Simulation summary

| Crystal | Space group | Case | Method | Remark | Result | observed |
|---|---|---|---|---|---|---|
| Y₂Al₂Se (yttrium aluminum selenide) | R3̄m | in the Y₂Ga₂Se lattice | TM | - | density of states N(E) averaged over approximately EF ± 0.2 eV 0.311 states/eV per atom | - |
| ZrSeTe | C2/m | - | vdW-DF-cx | - | density of states N(E) averaged over approximately EF ± 0.2 eV 0.139 states/eV per atom | - |
| YZnNiPb2 | I-4m2 | - | r2SCAN+rVV10 | - | density of states N(E) averaged over approximately EF ± 0.2 eV 0.271 states/eV per atom | - |
| ScZr₂Ge₆ (scandium zirconium germanide) | P6/mmm | - | AM05 | - | density of states N(E) averaged over approximately EF ± 0.2 eV 0.565 states/eV per atom | - |
| YNi₂Ga intermetallic | P6₃/mmc | - | PBEsol | - | density of states N(E) averaged over approximately EF ± 0.2 eV 0.580 states/eV per atom; VRH shear modulus G 47.65 GPa; E_Hill 123.9 GPa; c11 209.0 GPa; c12 99.59 GPa; c13 58.39 GPa | - |
| GeSe | Cmcm | - | LDA | - | density of states N(E) averaged over approximately EF ± 0.2 eV 0.115 states/eV per atom | - |
| LaNiO2 | P4/mmm | - | LDA | - | density of states N(E) averaged over approximately EF ± 0.2 eV 0.310 states/eV per atom; average vF 4.889 10⁵ m/s; maximum local spin moment 0.000 μ_B | - |
| Ca₂CuO₃ (calcium copper oxide) | Immm | - | WC | - | density of states N(E) averaged over approximately EF ± 0.2 eV 0.119 states/eV per atom | - |
| YPd5Te | P4/mmm | - | vdW-DF3-opt2 | - | density of states N(E) averaged over approximately EF ± 0.2 eV 0.419 states/eV per atom | - |
| ZrHfNbN₃ (zirconium hafnium niobium nitride) | P3m1 | -1.5% (0001) biaxial strain | LDA | - | density of states N(E) averaged over approximately EF ± 0.2 eV 0.335 states/eV per atom; ΔE vs. the undeformed cell 8.173 meV atom⁻¹; mean biaxial stress (tension positive) -7.649 GPa | - |
| SrAu₂Ga intermetallic | R3̄m | - | LDA | - | density of states N(E) averaged over approximately EF ± 0.2 eV 0.448 states/eV per atom; average vF 7.788 10⁵ m/s | - |
| V₃Mo₅ intermetallic | P4/mmm | at 12 gigapascals | HSE12s+SOC | doubtful: the average over energy may be far from the value at the Fermi level itself, and can even change the other way | density of states N(E) averaged over approximately EF ± 0.2 eV 0.453 states/eV per atom | - |
| Hf₃ZrC₄ (hafnium zirconium carbide) | Pm3̄m | - | HSE06 | - | density of states N(E) averaged over approximately EF ± 0.2 eV 0.061 states/eV per atom | - |
| V₂MoAu intermetallic | P4/nmm | - | LDA | - | density of states N(E) averaged over approximately EF ± 0.2 eV 0.813 states/eV per atom | - |
| ScHfRuNi intermetallic | F4̄3m | - | WC | - | density of states N(E) averaged over approximately EF ± 0.2 eV 0.679 states/eV per atom; average vF 4.454 10⁵ m/s | - |
| Sc₄SnN₂Se | P6̄m2 | in the Sc₄SnC₂Se lattice | PBEsol | - | density of states N(E) averaged over approximately EF ± 0.2 eV 0.386 states/eV per atom | - |
| D03 Fe3Ga | Fm-3m | - | TM | - | density of states N(E) averaged over approximately EF ± 0.2 eV 1.080 states/eV per atom; average vF 2.525 10⁵ m/s; electron spin polarization in an energy window around EF -55.10 %; maximum local spin moment 2.391 μ_B | ordered moment 2.18 μB (for Fe, 298 K, site D) |
| Ti₂TaWN₂ (titanium tantalum tungsten nitride) | P4mm | - | PBEsol | - | density of states N(E) averaged over approximately EF ± 0.2 eV 0.843 states/eV per atom; VRH shear modulus G 114.0 GPa; E_Hill 295.0 GPa; c11 437.4 GPa; c12 192.7 GPa; c13 163.8 GPa | - |
| V₄N₂AsSb | P6̄m2 | - | HSE03 | - | density of states N(E) averaged over approximately EF ± 0.2 eV 0.649 states/eV per atom | - |
| La₂AlSi₂ (lanthanum aluminum silicide) | Immm | - | r2SCAN | - | density of states N(E) averaged over approximately EF ± 0.2 eV 0.665 states/eV per atom; orientationally averaged unscreened plasma frequency 3.556 eV; (ρλ)_avg over directions 17.83 10⁻¹⁶ Ω m² | - |
| antiperovskite Mn3AgN | Pm-3m | - | BEEF-vdW | not the ground state | density of states N(E) averaged over approximately EF ± 0.2 eV 0.414 states/eV per atom; electron spin polarization in an energy window around EF -8.96 %; maximum local spin moment 3.357 μ_B | ordered moment 3.1 μB (powder, for Mn, 4.2 K, neutron diffraction) |
| W₂RuPt intermetallic | Pmmm | - | PBEsol | - | density of states N(E) averaged over approximately EF ± 0.2 eV 0.578 states/eV per atom; average vF 5.056 10⁵ m/s; VRH shear modulus G 164.2 GPa; E_Hill 421.2 GPa; orientationally averaged unscreened plasma frequency 6.283 eV; (ρλ)_avg over directions 8.768 10⁻¹⁶ Ω m² | - |
| Zr₄CN | I4̄m2 | - | r2SCAN+SOC | - | density of states N(E) averaged over approximately EF ± 0.2 eV 0.437 states/eV per atom | - |
| CaMgAgAuGa | C2221 | - | HSE06 | - | density of states N(E) averaged over approximately EF ± 0.2 eV 0.389 states/eV per atom | - |